DFT results

the Boltzmann equation for a metal (r²SCAN, scaled by Ziman's formula, with PBEsol's spin-orbit correction) predicts that tetragonal LaPt3Si in No. 99 has a r2SCAN Ziman electron-phonon resistivity at 77 K, SOC-corrected where applicable of 7.05 μΩ-cm.

r²SCAN predicts that the (1 0 0) face of tausonite (strontium titanium trioxide) has a surface energy γ of 1.19 J m⁻².

HSE predicts that trigonal SeTeZr in No. 156 has a calculated direct band gap of 0.99 eV, a calculated SOC-corrected band gap of 0.00 eV, a ρ_calc of 5.38 g/cm^3 and an energy relative to competing phases of 2 meV atom⁻¹.

r²SCAN predicts that rhombohedral AlGeO2 in No. 166 has a r2SCAN Fermi-surface spread of the superconducting gap Δk, including any spin-orbit correction of 68 %, a r2SCAN London penetration depth λL in the clean limit, including any SOC correction of 37 nm, a ξ0 (clean limit, r2SCAN + any SOC correction) of 328 nm, a λep⟨(ħω)²⟩ in r²SCAN, including any correction for spin–orbit coupling of 359 meV² and an Allen-Dynes logarithmic average frequency ωln (r2SCAN, any SOC correction included) of 14.9 meV.

phonons at Γ and the response to a field (r²SCAN+rVV10) predicts that tetragonal In2P4SnZn in No. 121 has an ε_static as supplied to AMSET of 12.7 and a ħω_po of 41 meV.

r²SCAN gives the (20-21) face of D019 yttrium trialuminide in No. 194 a surface energy γ of 1.31 J m⁻².

HSE predicts that chalcopyrite AgAlSe2 in I-42d has a cell volume per atom of 24.8 Å³ per atom. As measured, AgAlSe2 (I-42d) has a volume of 23.83 Å³/atom (diffraction).

r²SCAN+U predicts that hexagonal CrNbO6Sr2 in No. 194 has a bulk modulus B of 159 GPa.

Boltzmann equation in r²SCAN+rVV10 predicts that GeSi7 in P-43m has an off-diagonal fraction κOD/κL at room temperature (BTE, r2SCAN) of 0.37 %, a ratio of maximum to minimum directional lattice thermal conductivity at room temperature from the Boltzmann transport equation with the r2SCAN functional of 1.00, a minimum principal component of κph(300 K) from the BTE at the r²SCAN level of 67.48 W m-1 K-1, an average phonon broadening relative to mode frequency at room temperature from the BTE with the r2SCAN functional of 0.31 % and a Tr(κL)/3 at room temperature from DFT (r2SCAN) and the Boltzmann transport equation of 67.48 W m-1 K-1.

r²SCAN predicts that orthorhombic C2GaNb5 in No. 71 has a bulk modulus B of 210 GPa.

r²SCAN+U gives the (1 0 1) face of cubic MgMo2O4 in No. 227 a surface energy γ of 1.84 J m⁻².

r²SCAN+rVV10 gives orthorhombic Ba2La2Se5 in No. 63 a magnetic moment of 0.00 Bohr magnetons per atom.

r²SCANh gives tetragonal AgInTe4Zn2 in No. 121 a low-frequency dielectric constant of 10.7.

r²SCAN predicts that rhombohedral AlN2Ti in No. 166 has a bulk modulus B of 281 GPa.

r²SCAN gives orthorhombic CdO5Si2 in No. 55 a ρ_calc of 5.43 g/cm^3, an energy relative to competing phases of 152 meV atom⁻¹ and a cohesive energy Ec of 5.54 eV/atom.

HSE predicts that rhombohedral AlCdSbTe in No. 160 has a calculated direct band gap of 1.70 eV, a calculated SOC-corrected band gap of 1.45 eV, a ρ_calc of 5.05 g/cm^3 and an energy relative to competing phases of 21 meV atom⁻¹.

GGA-PBEsol gives Ti2Pd3 in Cmcm a cell volume per atom of 15.1 Å³ per atom. As measured, it has a volume of 15.33 Å³/atom (diffraction).

r²SCAN predicts that tetragonal AsIn2Pt8 in No. 123 has an enthalpy of formation of -0.42 eV/atom.

r²SCAN+rVV10 gives chalcopyrite As2BeSi a calculated energy band gap of 1.27 eV.

r²SCAN predicts that rhombohedral BiCa3O6 in No. 148 has a magnetic moment of 0.10 Bohr magnetons per atom.

r²SCAN, for the best-conducting or the mean polarisation gives thiospinel copper thiochromite (remark: above a zero of ε1 at 1.01 eV that is too damped to count) an energy ħω_pl of the lowest plasma resonance (highest-conductivity or mean polarisation) of 22.12 eV.

ensemble Monte Carlo (on r²SCAN's valleys corrected by HSE06) predicts that tetragonal AgInS4Zn2 in No. 121 has a drop in electron drift velocity from its peak to its value at twice the peak field of 33 %, an electron vd,max of 1.90 10⁷ cm/s, a field strength at which the electron drift velocity rises to 90% of its maximum of 43 kV/cm, an electron drift mobility in the field direction from Monte Carlo simulation of 640 cm2/V·s, an electric field at peak electron drift velocity of 57 kV/cm and an average electron energy at 100 kV/cm of 0.831 eV.

r²SCAN predicts that rhombohedral B6O18ScSr6Y in No. 148 has a ρ_calc of 4.19 g/cm^3, an energy relative to competing phases of -9 meV atom⁻¹ and a cohesive energy Ec of 6.54 eV/atom.

r²SCAN gives the (1 0 1) face of tetragonal Al4Ca in No. 139 a work function of 3.25 eV.

r²SCAN+rVV10 predicts that AlTe in P63/mmc has a sliding barrier ΔE_slide of 1.20 meV/Å^2 and an interlayer sliding barrier (at the harder gap if there are two) of 1.20 meV/Å^2.

r²SCAN+U predicts that triclinic Nb2NiO10S2 in No. 2 has a bulk modulus B of 72 GPa.

the bands' velocities (r²SCAN, with PBEsol's spin-orbit correction) predicts that ZrSn2 in Fddd has a Drude plasma frequency calculated with r2SCAN of 4.62 eV.

r²SCAN+rVV10 gives the (10-11) surface of Li5Sn2 in R-3m a work function of 2.83 eV.

r²SCAN predicts that monoclinic Ge5Te6 in No. 12 has a magnetic moment of 0.00 Bohr magnetons per atom.

HSE predicts that rhombohedral Se3TeZn4 in No. 160 has a calculated energy band gap of 1.52 eV.

r²SCAN predicts that tetragonal ErFeSi in No. 129 has a cell volume per atom of 17.8 Å³ per atom.

an optimally tuned hybrid with spin-orbit coupling gives AgZn2AlO4 in I-42m a calculated energy band gap of 3.33 eV.